Simulation summary

tetragonal cobalt tantalate (space group P4_2/mnm, no. 136) (moments aligned ferromagnetically) was studied in DFT-LDA, where its magnetic moment per atom equals 0.3 μB per atom.

Within MACE-MPA-0 (machine-learned potential), a 2D slab of HfSn2Te4Se2 is found to have a ΔEf of -0.5 eV/atom.

Within PET-MAD-S 1.6 (machine-learned potential), CsCl-type ZnY (remark: without LO-TO splitting) is found to have a highest optical phonon frequency at Γ of 142 cm-1.

TlGaTe2 (space group I4/mcm) (on the lattice of TlInTe2) was studied in r2SCAN meta-GGA, where its calculated electronic band gap equals 0.9 eV. Measurements on unstrained TlGaTe2 (I4/mcm) find a band gap of 1.2 eV (indirect).

wurtzite CdTe (space group P63mc) was studied in DFT (PBEsol), where its volume per atom equals 34 Å³ per atom. Measurements on CdTe (F-43m) find a volume of 34.01 Å³/atom (diffraction).

Within DFT (PBEsol), tetragonal VTaO5 (space group I4mm, no. 107) (same cell size and shape as TaNbO5) (remark: doubtful: the gap is so narrow that the bands may be crossed or inverted) is found to have a calculated electronic band gap of 0.1 eV.

TaSi (space group Cmmm) was studied in DFT (PBE), where its bulk modulus B equals 179 GPa.

Ba2TiPbO6 (space group P4/mmm) was studied in DFT (PBEsol), where its volume per atom equals 14 Å³ per atom.

lonsdaleite germanium (uniaxial strain ∥ [11-20]: +2.4%) was studied in AM05, where its volume per atom equals 24 Å³ per atom. When unstrained Ge (Fd-3m) is measured, the volume is 22.64 Å³/atom (298 K, diffraction).

Within DFT (PBE), GeTiO4 (space group P-421m) (-1.6% biaxial strain in the (001) plane) is found to have a reciprocal of the direction-averaged inverse hole effective mass of 1.643 m0, an energy relative to the unstrained structure of 5.868 meV atom⁻¹ and an avg. in-plane stress (+ = tension) of -5.532 GPa.

HfTi2NiSi4 (space group Pm) was studied in PET-OMat-S (machine-learned potential) (remark: without LO-TO splitting), where its highest optical phonon frequency at Γ equals 420 cm-1.

tetragonal SnTiSr2O6 (space group P4/mmm, no. 123) was studied in HSEsol, where its calculated electronic band gap equals 3.3 eV.